{"formula": "Ni₃Si₄Zr₂", "sg": "#64", "xc": "r2SCAN meta-GGA", "formation energy [eV per atom]": -0.8}
{"formula": "half-Heusler yttrium platinum antimonide", "case": "start: r²SCAN", "xc": "GW (G0W0@r2SCAN)", "calculated band gap [eV]": 0.6, "experiment": "band gap 0.16 eV (high-temperature resistivity)"}
{"formula": "C₃N", "sg": "#166", "xc": "r2SCAN meta-GGA", "volume [Å³ per atom]": 9}
{"formula": "K2Cu3Cl2F6", "sg": "R-3m", "xc": "r2SCAN+rVV10", "volume [Å³ per atom]": 18}
{"formula": "Ni₃Zr", "sg": "#221", "case": "no spin", "xc": "r2SCAN meta-GGA", "calculated band gap [eV]": 0.0}
{"formula": "AlKS₄Si", "sg": "#125", "xc": "r2SCAN meta-GGA", "density [g/cm³]": 1.99, "cohesive energy [eV/atom]": 4.24}
{"formula": "chalcopyrite Ga₀.₅Al₀.₅As", "xc": "GLLB-SC", "calculated excess of the least direct gap over the band gap in GLLB-SC [eV]": 0.00}
{"formula": "Cs₂K₄P₃Tl", "sg": "#1", "xc": "r2SCAN with spin-orbit coupling", "spin splitting at the valence edge in r2SCAN [meV]": 10, "spin splitting at the conduction edge in r2SCAN [meV]": 1, "Rashba coefficient of the conduction edge in r2SCAN [eV Å]": 0.15, "share of the conduction edge's spins on one axis in r2SCAN [%]": 57, "overall share of the conduction edge's spins on one axis in r2SCAN [%]": 57}
{"formula": "AlBe₂FO₇Si₂", "sg": "#149", "xc": "r2SCAN meta-GGA", "formation energy [eV per atom]": -3.1}
{"formula": "Fe₂Ga₄Li", "sg": "#139", "xc": "DFT (PBE)", "volume [Å³ per atom]": 14}
{"formula": "BiLiS₂", "sg": "#166", "xc": "r2SCAN+rVV10", "calculated band gap [eV]": 1.7}
{"formula": "europium(II) thiocyanate", "sg": "#15", "xc": "r2SCAN+U, with Eu²⁺ and U = 5 eV", "position of the lowest empty 4f level by r2SCAN+U [eV]": 11.6, "position of the highest filled 4f level by r2SCAN+U [eV]": 0.9}
{"formula": "BaBiHgRb", "sg": "#216", "xc": "r2SCAN meta-GGA", "formation energy [eV per atom]": -0.7}
{"formula": "PdSb₂TiV₄", "sg": "#115", "xc": "r2SCAN meta-GGA", "bulk modulus [GPa]": 124}
{"formula": "sodium hexachlorotantalate", "sg": "#149", "xc": "r2SCAN+rVV10", "volume [Å³ per atom]": 27, "experiment": "NaTaCl6 (P21/c): volume 26.33 Å³/atom (diffraction)"}
{"formula": "Al₃LiNi₂", "sg": "#164", "xc": "DFT (PBE)", "magnetic moment [μB per atom]": 0.0}
{"formula": "ZnMnO2", "sg": "I-42d", "xc": "r2SCAN+U", "largest altermagnetic splitting [eV]": 0.14, "lead of the best altermagnetic order over the best other [meV per magnetic atom]": 22.2}
{"formula": "chromium orthoborate", "sg": "#62", "xc": "DFT (PBE)", "density [g/cm³]": 4.04, "energy above competing phases [meV/atom]": 53, "cohesive energy [eV/atom]": 6.07}
{"formula": "H₃Mn₂", "sg": "#221", "xc": "a learned potential, on a structure that the potential relaxed and DFT didn't", "volume by a learned potential, on a structure that it relaxed and DFT didn't [Å³ per atom]": 7.14, "formation energy by a learned potential, on a structure that it relaxed and DFT didn't [eV per atom]": 0.110, "energy above rivals by a learned potential, on a structure that it relaxed and DFT didn't [meV per atom]": 130}
{"formula": "GdMg4Ag5", "sg": "P4/m", "xc": "r2SCAN meta-GGA", "magnetic moment [μB per atom]": 0.8}
{"formula": "CaF₅Mn", "sg": "#15", "xc": "r2SCAN+U", "magnetic moment [μB per atom]": 0.0}
{"formula": "NiPPd", "sg": "#189", "xc": "r2SCAN meta-GGA", "calculated band gap [eV]": 0.0}
{"formula": "uranium nitride chloride", "sg": "#166", "xc": "r2SCAN+rVV10", "remark": "the magnetic order is undecided", "magnetic moment [μB per atom]": 0.7}
{"formula": "Ba₃O₁₀Ti₃", "sg": "#123", "xc": "DFT (PBE)", "volume [Å³ per atom]": 13}
{"formula": "BaCdS₂", "sg": "#166", "xc": "HSE06, on r2SCAN's cells", "HSE06 gap's slope with pressure [meV per GPa]": 71.0}
{"formula": "HT-lithium cobaltate", "xc": "r2SCAN+U", "bulk modulus [GPa]": 164, "experiment": "bulk modulus 149 GPa (powder, high-pressure X-ray diffraction)"}
{"formula": "CoPd₂Te₂", "sg": "#72", "xc": "r2SCAN meta-GGA", "volume [Å³ per atom]": 18}
{"formula": "BiLuO₆Y₂", "sg": "#146", "xc": "HSE06 hybrid DFT", "calculated band gap [eV]": 4.4}
{"formula": "ordered Ga₀.₅Al₀.₅Te", "sg": "#8", "xc": "r2SCAN+D4", "formation energy [eV per atom]": -0.4}
{"formula": "BaN₄SnZn₃", "sg": "#8", "xc": "r2SCAN meta-GGA", "magnetic moment [μB per atom]": 0.0}
{"formula": "V2F5", "sg": "C2/c", "xc": "r2SCAN+rVV10", "formation energy [eV per atom]": -3.2}
{"formula": "MnTe₃V₂", "sg": "#164", "xc": "r2SCAN meta-GGA", "density [g/cm³]": 6.20, "cohesive energy [eV/atom]": 3.74}